DFT results

According to DFT-LDA, TiFeCoSi [F-43m] (remark: doubtful: the smearing may have much effect on the result) has a spin polarization near EF of 59.03 % and a largest local magnetic moment (spin contribution) of 0.533 Bohr magnetons.

According to r2SCAN meta-GGA, WMoIrAl [F4̄3m] has a crystallographic density Dx of 13.95 g/cc, a mean nearest-neighbour distance of 2.682 Å, a unit-cell edge length a of 6.193 Å and an average Ir-site bond length (8 nearest neighbors) of 2.682 Å.

According to r2SCAN meta-GGA, ZnPd₂Cu [Fm3̄m] has a lowest optical phonon frequency at Γ (imaginary shown as negative) of 158.1 cm^-1.

At the PET-MAD-S 1.6 (machine-learned potential) level, Na2PtSe2 [Cmc21] (-1.2% uniaxial strain along [010]) shows an average volume per atom of 22.5 Å^3/atom.

At the PET-OMat-S (machine-learned potential) level, Ag₂SiSe₃ [P2₁/c] shows an average volume per atom of 25.1 Å^3/atom.

According to r2SCAN meta-GGA, CdZn3Te2S2 [Amm2] has a crystallographic density Dx of 5.152 g/cc, a mean nearest-neighbour distance of 2.473 Å, a unit-cell edge length a of 4.131 Å, a lattice constant b of 8.384 Å, a unit-cell parameter c of 11.69 Å and an avg. distance from S to its 4 NNs of 2.442 Å.

At the r2SCAN meta-GGA level, Cs₂HfBr₅I [I4mm] shows a lowest optical phonon frequency at Γ (imaginary shown as negative) of 24.23 cm^-1, an average high-frequency dielectric constant of 3.227, a n_avg (long-wavelength limit, mean over directions) of 1.796 and a birefringence Δn (ne − no) of 0.029.

According to PET-OMat-S (machine-learned potential), Fe₂CrCSn [P4/mmm] has an isotropic shear modulus μ (Hill approximation) of 88.44 GPa, a modulus of elasticity (Hill average) of 216.1 GPa, an elastic stiffness constant C11 of 258.9 GPa, an elastic stiffness constant C12 of 18.06 GPa, an elastic stiffness constant C13 of 74.31 GPa and an elastic stiffness constant C33 of 343.4 GPa.

Experimentally, unstrained NiFe (alloy, Fm-3m) has a saturation moment per atom of 1.64 μB (magnetic induction). According to DFT-LDA, L10 NiFe (+0.5% isotropic strain within the (110) plane) has a magnetic moment of 1.61 Bohr magnetons per atom.

At the DFT-LDA level, Ta₃W₂ [I4/mmm] (lattice fixed to that of Ta₃Nb₂) shows a density of electronic states g(E) within roughly 0.2 eV on either side of the Fermi level of 0.940 states/eV per atom.

According to r2SCAN meta-GGA, CdSb₂ [P4₃2₁2] has a lowest optical phonon frequency at Γ (imaginary shown as negative) of 22.08 cm^-1.

According to WC, MgLaCuAu [R3m] has an average volume per atom of 21.6 Å^3/atom.

At the LMBJ level, BeZnS₂ [Pmc2₁] shows a theoretical minimum direct energy gap of 4.713 eV.

According to DFT-LDA, Mg₃Zn₃S₂Se₄ [Cm] (+2% uniaxial strain parallel to [010]) has a theoretical band gap Eg of 1.72 eV.

According to M11, ordered Cs₀.₂₅K₀.₇₅Cl [Cmmm] has a theoretical minimum direct energy gap of 10.57 eV.

According to r2SCAN meta-GGA, MoWN2 [P-6m2] has a crystallographic density Dx of 10.95 g/cc, a mean nearest-neighbour distance of 2.040 Å, a unit-cell edge length a of 3.533 Å, a unit-cell parameter c of 4.316 Å and an average Mo-site bond length (5 nearest neighbors) of 2.087 Å.

According to HISS, TlIn₃H₄Se₄ [P1] (lattice fixed to that of TlIn₃H₄S₄) has a theoretical minimum direct energy gap of 2.770 eV.

At the GGA-PBEsol level, CoPd₅ [P6̄2m] shows a B0 of 205 GPa.

According to r2SCAN+rVV10, TiMo3Se2Te6 [P3m1] (-2% uniaxial strain along [1-100]) has an average transverse strain of 0.477 %.

Experiment gives unstrained AgGaS2 (I-42d) a band gap of 2.73 eV. At the DD-r2SCANH level, chalcopyrite AgGaS2 [I-42d] (-4.5% biaxial strain in the (001) plane) shows a theoretical minimum direct energy gap of 2.591 eV.

According to GGA-PBEsol, Ga₄AlAs₂Bi₃ [Imm2] has a density of electronic states g(E) within roughly 0.2 eV on either side of the Fermi level of 0.047 states/eV per atom, an isotropic shear modulus μ (Hill approximation) of 27.04 GPa, a modulus of elasticity (Hill average) of 68.80 GPa, a Poisson's ratio from the Hill-averaged bulk and shear moduli of 0.272, a longitudinal wave speed cL in a polycrystal of 3.655 km/s and an aggregate shear-wave velocity VS of 2.045 km/s.

According to HSE06 hybrid DFT, ZrTiWSi₆ [P2] has a theoretical band gap Eg of 0.00 eV.

According to MACE-MPA-0+D3(BJ) (machine-learned potential), LaBiO₄ [C2/c] has an average volume per atom of 14.9 Å^3/atom.

At the r2SCAN meta-GGA level, La₂CdSi [Pmmm] shows an average volume per atom of 27.7 Å^3/atom.

At the HSE06 hybrid DFT level, Sc₃RuAg₂ [P4/mmm] (uniaxial [001] strain of +2%, laterally clamped) shows a theoretical band gap Eg of 0.00 eV.

According to DFT-LDA, ordered Ba₀.₅Sr₀.₅CuSi [P3̄m1] has a density of electronic states g(E) within roughly 0.2 eV on either side of the Fermi level of 0.684 states/eV per atom.

According to DFT-LDA, ordered ZnSn₀.₅Ge₀.₅As₂ [I4̄] (remark: doubtful: the gap is so narrow that the bands may be crossed or inverted) has a theoretical minimum direct energy gap of 0.050 eV.

According to mTASK, BeHg₃S₄ [P4̄3m] has a direction-averaged hole mass mh (harmonic mean) of 0.860 m₀.

At the HSE06 hybrid DFT level, YCo2GeAs [Fmm2] shows a theoretical band gap Eg of 0.00 eV.

According to GGA-PBEsol, MoSi2-type Ti₂Pd [I4/mmm] (remark: without LO-TO splitting) has a highest optical phonon frequency at Γ of 316 cm^-1.

According to HSE06 hybrid DFT, FrOsF6 [R-3m] (+2% biaxial strain in the (10-10) plane, other dimensions held) has a lowest optical phonon frequency at Γ (imaginary shown as negative) of 15.69 cm^-1.

At the r2SCAN meta-GGA level, WRuNi₂ [I4/mmm] shows a room-temperature resistivity of 38.3 μΩ·cm.